Simulation summary

Within PET-MAD-S 1.6 (machine-learned potential), ordered ZnSe0.5Te0.5 [R3m] is found to have a volume per atom of 26 A^3/atom.
Within r2SCAN, PbF2 [Immm] (biaxially strained by +1.6% in the (110) plane) is found to have a computed largest Eg near the Fermi energy of 4.880 eV and a computed energy of the lowest unoccupied state relative to the highest occupied state of 4.880 eV. Measurements on unstrained PbF2 (CaF2 type, Fm-3m) find a band gap of 5.0 eV (approximate).
Within HSE06, a 2D sheet of B4PN3 is found to have a computed VBM–CBM gap of 3.8 eV.
Within PBEsol, the (100) face of MnP [Pnma] (5.1 Å thin film) is found to have a DOS within ~0.2 eV of EF of 0.742 states/eV per atom, a DOS spin polarization near EF of -11.58 % and a largest local magnetic moment (spin contribution) of 2.064 μ_B.
A neutral Hf interstitial in Zr3Hf3N8 [Imm2] (28-atom cell, from the pure elements) was studied in MACE-MPA-0+D3(BJ) (machine-learned potential), where its formation energy equals -1.0 eV.
Within HSE06@PBE, delafossite AgInO2 [R-3m] is found to have a computed min. direct gap of 2.528 eV. As measured, it has a smallest direct gap of 3.0 eV (3-layer polytype, powder, diffuse reflectance).
A neutral oxygen interstitial (O_i) in CrOCl [Pmmn] (24 atoms per supercell) was studied in r2SCAN+rVV10, where its net spin magnetic moment per cell equals 24 μ_B and its largest local magnetic moment (spin contribution) equals 2.919 μ_B.
Within PET-OMat-S (machine-learned potential), a neutral vacant aluminum site (VAl) (6-fold site) in AgAl5S8 [F-43m] (28-atom cell, chemical potentials of the pure elements) is found to have a formation energy of 4.9 eV.
A (10-10)-oriented film of Sc2AlN3 (approximately 8 Å thick, {211} in cubic notation) was studied in HSE06, where its valence band maximum below the vacuum level equals 4.4 eV.
The (11-20) surface of InGaPAs [R3m] (6.2 Å film) was studied in PBEsol+D3(BJ) (remark: doubtful: it includes the strain energy of another functional's geometry), where its γ_surf equals 1.0 J/m².
Within PBE, In4P3N [P-43m] is found to have a volume per atom of 24 A^3/atom.
Within PBEsol, the neutral hydrogen interstitial (H_i) in O3-NaCoO2 [R-3m] (28 atoms per supercell) is found to have a net spin magnetic moment per cell of 1 μ_B and a largest local magnetic moment (spin contribution) of 0.817 μ_B.